Simulation summary

DFT-LDA gives Rb2ClF (No. 123) (remark: doubtful: the cell and its end members may not have kept one structure) a ΔH_mix relative to RbF (Fm-3m) and RbCl (Fm-3m) of 116.3 meV/atom.
SevenNet-l3i5 (machine-learned potential) gives Ru3Ga (No. 194) a bulk modulus B0 of 254 GPa.
In experiments on Ag (P63/mmc), the volume is 18.04 Å³/atom (diffraction). DFT-LDA gives 4H-Ag (P63/mmc) a volume of 16 Å3/atom.
rev-vdW-DF2 predicts that the neutral Hf vacancy in C15 HfZn2 (No. 227) (Zn-rich limit, 24-atom supercell) (remark: doubtful: it includes the strain energy of another functional's geometry) has a ΔEf of 1.0 eV.
DFT (PBEsol) gives the (11-20) face of PtAuIn4 (No. 166) (9.3 Å thin film) (remark: doubtful) an average DOS within approximately ±0.2 eV of the Fermi level of 0.518 states/eV per atom.
DFT (PBE) predicts that a neutral N interstitial in In3AlN4 (P3m1) (32-atom cell) has a net μ_spin per cell of 1.062 Bohr magnetons and a maximum spin magnetic moment on a single atom of 0.206 Bohr magnetons.
DFT (PBE) predicts that the (11-20) surface of Pb4S3Se (R-3m) (4.2 Å film) has a computed minimum direct band gap of 1.748 eV.
PBE+D3(BJ) gives a 2D slab of SnSSe (No. 8) (layer number N = 1) (remark: doubtful) a reciprocal of the direction-averaged inverse hole effective mass of 0.428 m₀.
Experiment gives bulk InN (wurtzite, P63mc) a band gap of 0.7 eV (298 K, approximate). HSE06 hybrid DFT predicts that the (110) face of B1 indium(III) nitride (11.5 Å thin film) has a computed VBM–CBM gap of 0.0 eV.
DFT (PBE) predicts that an Al atom occupying a Fe lattice site (site 2 of 2) in mikasaite (Fe2S3O12) (on 1 of 4 sublattice sites) (remark: doubtful: it includes the strain energy of another functional's geometry) has a ΔE_sub of -4.6 eV.
DFT-LDA gives a thin (110)-oriented layer of GaSb (gallium(III) antimonide) (thickness of about 9 Å, with substitution of the outermost Sb by P) an EA of 4.8 eV.
r2SCAN meta-GGA predicts that BiRuO3 (No. 161) has an average DOS within approximately ±0.4 eV of the Fermi level of 0.588 states/eV per atom.
DFT (PBEsol) predicts that RuCo6 (No. 12) has a volume of 11 Å3/atom.
PBE0@PBE gives a 2D slab of Bi3SbS2Te4 (No. 8) (layer number N = 1) (remark: doubtful) an EA of 3.9 eV.
r2SCAN meta-GGA gives SnHfSiO6 (No. 3) a computed VBM–CBM gap of 4.2 eV.
DFT (PBE) gives the (010) surface of WIrO4 (Cmmm) (9.9 Å film) an average DOS within approximately ±0.2 eV of the Fermi level of 0.382 states/eV per atom.
DFT (PBEsol) gives Mn substituting for Ta in VTaC2 (I41/amd) (1 in 8) a ΔE_sub of 2.1 eV.
DFT (PBEsol) gives the (11-20) face of Al2CTe (No. 160) (11.0 Å thin film) an ionisation energy of 4.6 eV.
DFT-LDA gives a 2D slab of As2Se3 (arsenic(III) selenide) (No. 14) (layer number N = 1) (remark: doubtful: it includes the strain energy of another functional's geometry) an E_form of 0.0 eV atom⁻¹.
DFT (PBEsol) predicts that the (11-20) face of YScO3 (yttrium orthoscandate) (No. 161) (8.3 Å thin film) has a surface energy of 1.3 J/m^2.
DFT (PBEsol) gives the (010) face of B33 HfNi (9.7 Å thin film) a surface energy of 1.9 J/m^2.
DFT (PBE) predicts that the neutral Zr vacancy (site 1 of 2) in ordered Hf0.25Zr0.75O2 (No. 115) (48-atom supercell, referenced to the pure elements) (remark: doubtful: it includes the strain energy of another functional's geometry) has a ΔEf of 15.8 eV.
B3LYP gives a neutral Y-on-Sc antisite defect in Y3Sc4InN8 (No. 47) (32-atom supercell) a computed largest eigenvalue gap in the neighborhood of the Fermi level of 1.758 eV and a computed gap between the highest occupied and lowest unoccupied levels of 1.758 eV.
r2SCAN meta-GGA gives a neutral Zn vacancy in Mg3Zn2O5 (R-3m) (40-atom cell, from the pure elements) (remark: doubtful: it includes the strain energy of another functional's geometry) a ΔEf of 6.0 eV.
HSE06 hybrid DFT gives the (11-20) face of PbSnSTe (No. 160) (6.5 Å thin film) a computed VBM–CBM gap of 0.7 eV.
PET-OMAD-S (machine-learned potential) predicts that K3NaIn4Te8 (No. 89) has an E_form of -0.6 eV atom⁻¹.
Measurements on HgTe (F-43m) find a density of 8.17 g/cm³. DFT (PBEsol) predicts that wurtzite HgTe (P63mc) has an a of 4.597 angstrom, a length of lattice vector c of 7.543 angstrom, a density of 7.897 g/cc, a mean nearest-neighbour distance of 2.818 angstrom and a shortest nearest-neighbor distance of 2.818 angstrom.
WC predicts that a Cl atom occupying an O lattice site (next to 1 Si and 2 Ti) in TiSiO4 (titanium orthosilicate) (No. 65) (on 1 of 16 sublattice sites) has a computed largest eigenvalue gap in the neighborhood of the Fermi level of 1.101 eV and a computed gap between the highest occupied and lowest unoccupied levels of 0.000 eV.
In the lab, Hf0.5Ti0.5O2 (orthorhombic, Pbcn) shows an optical gap of 3.42 eV (film, as deposited, indirect allowed transition, XPS Hf:Ti 0.48:0.52, optical absorption). DFT (PBE) gives the (100) face of ordered Hf0.5Ti0.5O2 (No. 4) (4.9 Å thin film) a computed VBM–CBM gap of 2.7 eV.
DFT (PBEsol) gives the (100) surface of SnGeSi (Imm2) (4.1 Å film, hydrogen-capped) a surface energy referenced to the bulk and molecular H2 of 0.304 J/m^2.
DFT (PBE) gives a neutral Li interstitial defect in ordered Ga0.75Al0.25As (No. 6) (32-atom supercell, referenced to the pure elements) a ΔEf of 0.2 eV.
PBE+U predicts that SrPbTiSnO6 (F-43m) has a volume of 13 Å3/atom.